NbZrN$_{2}$ [#123]
functional: DFT (PBEsol)
V/N: 11 Å^3/atom

RuTi [#166]
functional: DFT (PBEsol)
V/N: 15 Å^3/atom
observed: RuTi (Pm-3m): volume 14.47 Å³/atom (diffraction)

GaAl2PAs2 [P3m1], +2.25% biaxial strain in the (0001) plane
functional: rSCAN
V/N: 23 Å^3/atom

copper(I) selenide [#224]
functional: SevenNet-0 (machine-learned potential)
V/N: 24 Å^3/atom
observed: Cu2Se (F-43m): volume 16.60 Å³/atom (diffraction)

WMoPt3Al7 [P312]
functional: MACE-MPA-0 (machine-learned potential)
V/N: 15 Å^3/atom

gallium antimonide-I, -3% equibiaxial strain in (111)
functional: CHGNet 0.3.0+D3(BJ) (machine-learned potential)
V/N: 28 Å^3/atom

Nb$_{2}$CIn MAX phase [#194]
functional: DFT (PBE)
V/N: 16 Å^3/atom

ScIn2AlN4 [P4mm], +0.8% uniaxial strain along [110]
functional: PET-OMAD-S (machine-learned potential)
V/N: 11 Å^3/atom

Ag2Co2O3 [P21/c]
functional: PBE+U
V/N: 14 Å^3/atom

P-copper tungsten sulfide, +3% equibiaxial strain in (001)
functional: PBE+D3(BJ)
V/N: 22 Å^3/atom

ordered PbZr$_{0.5}$Ti$_{0.5}$O$_{3}$ [#107], uniaxially strained by +2% along [100]
functional: DFT (PBE)
V/N: 14 Å^3/atom

ordered Hf$_{0.75}$Zr$_{0.25}$S$_{1.25}$Se$_{0.75}$ [#8], -1% equibiaxial strain in (100)
functional: PBE+D3(BJ)
V/N: 22 Å^3/atom

NiCo$_{3}$Si$_{8}$ [#139], +0.75% equibiaxial strain in (001)
functional: SevenNet-l3i5 (machine-learned potential)
V/N: 13 Å^3/atom

GeSi$_{2}$ [#164]
functional: DFT (PBEsol)
V/N: 21 Å^3/atom

cobalt(II) telluride [#194], at p = 2 GPa
functional: DFT-LDA
V/N: 17 Å^3/atom

Sn$_{2}$NiAu [#156]
functional: DFT (PBEsol)
V/N: 19 Å^3/atom

AlIn$_{2}$AsSb$_{2}$ [#44]
functional: PBE+D4
V/N: 31 Å^3/atom

Sn2GeSi [P3m1], at 3 GPa
functional: DFT (PBE)
V/N: 27 Å^3/atom

RuAs4 [P21/c], +2% biaxial strain in the (100) plane
functional: DFT (PBE)
V/N: 20 Å^3/atom

ordered Hf$_{0.5}$Ti$_{0.5}$RuO$_{4}$ [#10], uniaxially strained by +1.2% along [100]
functional: DFT (r2SCAN)
V/N: 11 Å^3/atom

Bi$_{2}$AuTl [#123]
functional: DFT (PBE)
V/N: 28 Å^3/atom

Al$_{5}$V [#167], +1% equibiaxial strain in (0001)
functional: PET-MAD-S 1.6 (machine-learned potential)
V/N: 15 Å^3/atom

MnCrPSb [#156]
functional: DFT (PBEsol)
V/N: 16 Å^3/atom

CoCu [Pmm2], +0.75% biaxial strain in the (001) plane
functional: MEAM (force field)
V/N: 12 Å^3/atom